Simulation summary

According to PBEsol, Mn7FePd6Ni2 (space group C2) (remark: not the ground state) has a density of 9.106 g/cm³, a mean distance to the nearest neighbour of 2.601 Å, a lattice constant a of 5.650 Å, a lattice constant b of 13.66 Å, a lattice constant c of 5.654 Å and a β of the conventional cell of 90.00 °.
According to r2SCAN, Sb substituting for Te in KTe (space group P63/mmc) (1 in 16) has a net spin moment of the cell of 1 μB and a largest spin moment on one atom of 0.340 μB.
According to r2SCAN, barium ruthenate (space group No. 186) has a density of states within about 0.4 eV of the Fermi level of 0.579 states/eV per atom.
At the WC level, a W dopant on a Zn site (W_Zn) in beta-NaFeO2-type zinc germanium nitride (site fraction 1/8) (remark: doubtful: the moment doesn't fit the electron count, so bands are partly filled on this k-mesh) shows a net spin moment of the cell of 0.922 μB and a largest spin moment on one atom of 0.655 μB.
At the AM05 level, MnCo2Ge (space group Fm-3m) shows a density of states within about 0.4 eV of the Fermi level of 0.442 states/eV per atom, a spin polarisation near the Fermi level of 54.02 % and a largest spin moment on one atom of 2.997 μB. In the lab, MnCo2Ge (Fm-3m) shows an ordered moment of 3.25 μB (for Mn, XMCD).
At the HISS level, a Pd dopant on a Pt site (Pd_Pt) in filled skutterudite BaPt4Ge12 (site fraction 1/8) shows a density of states within about 0.4 eV of the Fermi level of 0.394 states/eV per atom.
At the SevenNet-0 (machine-learned potential) level, Zr6CO2 (space group No. 162) shows a shear modulus (Hill average) of 17.66 GPa, a Young's modulus (Hill average) of 50.91 GPa, an elastic constant C11 of 207.2 GPa, an elastic constant C12 of 123.5 GPa, an elastic constant C13 of 118.3 GPa and an elastic constant C33 of 173.2 GPa.
According to r2SCAN, a neutral Mg monovacancy (V_Mg) (5-fold site) in Mg3MnN3 (space group No. 63) (periodic cell with 28 atoms) has a net spin moment of the cell of 2 μB and a largest spin moment on one atom of 1.808 μB.
At the r2SCAN level, HfPt2O6 (space group No. 162) shows a lattice constant a of 5.187 Å, a lattice constant c of 4.394 Å, a density of 10.78 g/cm³, a mean distance to the nearest neighbour of 2.019 Å and a shortest distance between two atoms of 2.008 Å.
According to PBEsol, Ir3Rh5Co8 (space group No. 156) has an elastic constant C13 of 146.7 GPa, an elastic constant C33 of 488.0 GPa, an elastic constant C44 of 114.7 GPa, a largest spin moment on one atom of 1.813 μB and a Poisson's ratio (Hill average) of 0.277.
According to AM05, Ta4Mo2Zn3Ga (space group Amm2) (remark: doubtful: it includes the strain energy of another functional's geometry) has an energy of mixing from Ta2MoGa2 and Ta2MoZn2 in the P4/mbm structure of -24.76 meV/atom.
According to PBEsol, ScIn2N3 (space group Immm) has a volume of 12.1 Å³ per atom.
According to r2SCAN, bismuth bromide (space group No. 148) (remark: doubtful: it includes the strain energy of another functional's geometry) has a formation energy of -0.98 eV per atom. In experiments on BiBr3 (P21/c), the formation enthalpy is -276.1 kJ/mol (298 K).
According to r2SCAN, SrZn3 (space group Pmmn) has a volume of 22.3 Å³ per atom.
At the PBEsol level, N substituting for O in AmO2 (space group Fm-3m) (1 in 16) (remark: doubtful) shows a density of states within about 0.4 eV of the Fermi level of 0.857 states/eV per atom and a spin polarisation near the Fermi level of 100 %.
According to HSE03, Nb2W (001) (space group No. 139) (4.9 Å thick film) (remark: doubtful: it includes the strain energy of another functional's geometry) has a surface energy of 2.61 J/m².